Simulation summary

## trigonal MgB₂H₂F₆ (P3̄)
DFT-r2SCAN results
magnetic moment: 0.0 μ_B/atom

## monoclinic BiCa₂I (C2/m)
DFT-HSE06 results
calculated minimum direct energy gap: 1.87 eV

## tetragonal AlCuAcSi₂ (112) (I4mm)
DFT-r2SCAN results
surface energy σ: 0.9 J/m^2

## negatively charged NV center with a back carbon atom in cubic SiC strained by (−0.8%, −0.8%, 0%)
r2SCAN energies of spin-polarised determinants results
E_singlet − E_triplet: 0.12 eV

## rhombohedral SnK₂TeO₆ (R3)
DFT-HSE06 results
calculated band gap: 4.4 eV

## Si: silicon with 3 Si and 1 H added, in charge state +1, structure 04af26
Our DFT code (PBEsol) results
total energy change from the initial state: 0.75 eV

## Mg3AlP3 (R3m)
DFT-r2SCAN results
formation energy from the elements: -0.7 eV/atom

## SiGe:Ga (14% Ge, N_Ga = 10^19.5 cm⁻³, T_growth = 800 °C)
HSE (25% exact exchange in Si, 33% in Ge) defect energies with mass action results
log₁₀ of the hole density in cm⁻³: 19.50
supersaturation of the dopant: -0.00290 eV

## hexagonal Zn₂Cu₃Ac (P6/mmm)
DFT-r2SCAN results
calculated band gap: 0.0 eV

## Li2PtSb (F-43m)
DFT-r2SCAN results
formation energy from the elements: -0.7 eV/atom

## TiCoGa5 (P4/nmm)
DFT-r2SCAN results
mass density: 7.15 g cm⁻³
energy above the lowest-energy combination of other phases: 39 meV atom⁻¹
E_coh: 3.65 eV/atom
N(E_F): 0.49 per eV per atom

## Ta2GaC MAX phase (P63/mmc)
DFT-r2SCAN results
mass density: 13.00 g cm⁻³
energy above the lowest-energy combination of other phases: -11 meV atom⁻¹
E_coh: 7.17 eV/atom
N(E_F): 0.38 per eV per atom
experimental value: density = 13.01 g/cm³ (X-ray diffraction)

## Sm2O3 (P-3m1)
r2SCAN, with faces that a learned potential relaxed and DFT didn't results
E_f (5 nm NP, from slabs relaxed by MLIP, not DFT): -3.578 eV/atom

## TlOCl (P42/nmc)
r2SCAN+rVV10 results
formation energy from the elements: -0.9 eV/atom

## threefold-coordinated F in 3 nm HfO₂ on 1.45 nm SiO₂ with a −0.14 V dipole
HSE06 trap levels in multiphonon rate equations with Poisson's equation results
threshold drift as log₁₀(ΔV_TH/1 mV): -0.809

## cubic BaTiO3 (Pm-3m), compare: structure
DFT-PBEsol results
PBEsol equilibrium volume: 12.51 Å³/atom
formation energy calculated with the PBEsol functional: -3.218 eV/atom
experimental value: volume = 12.89 Å³/atom (diffraction); BaTiO3 (P4mm): formation enthalpy = -1659.8 kJ/mol, or -3.4405 eV/atom (298 K)

## monoclinic Ce₂H₃N₃ (001) (Pm)
r2SCAN+rVV10 results
surface energy σ: 0.5 J/m^2

## tetragonal TmCaBC₂ (I4mm)
DFT-r2SCAN results
remark: 4f levels left out
calculated minimum direct energy gap: 0.18 eV

## AlGaIn2Sb4 at −2% strain
VASP (HSE06, coarse mesh) results
radiative recombination coefficient B: 1.93 10⁻¹⁰ cm³/s
log₁₀ C_eeh (direct): -27.66 cm⁶/s
lowest X- or L-valley energy relative to the Γ conduction-band minimum: -0.0907 eV

## Pd4Te (Cmcm)
DFT-r2SCAN results
atomic volume: 19 Å³/atom

## KThPt2 (Pmmn), (001) surface
r2SCAN+rVV10 results
surface energy σ: 0.2 J/m^2

## HfVGe (I4/mmm), (001) surface
r2SCAN+rVV10 results
surface energy σ: 2.2 J/m^2

## perovskite-type Rh₃YB (Pm3̄m)
r2SCAN+rVV10 results
remark: the magnetic order is undecided
magnetic moment: 0.1 μ_B/atom

## orthorhombic SnTi₃LaSb₃ (Fmmm)
DFT-r2SCAN results
magnetic moment: 0.0 μ_B/atom